First-principles data

rev-vdW-DF2 run on α-germanium(II) selenide, two-dimensional structure, 4-layer-thick film finished: theoretical band-gap energy = 0.8 eV [measured: GeSe (Pnma): band gap 1.26 eV (nanostructure, 4 layers, diffuse reflectance)]
HSE03 run on GeSc2Te4 [I-4m2] finished: theoretical direct band gap = 0.694 eV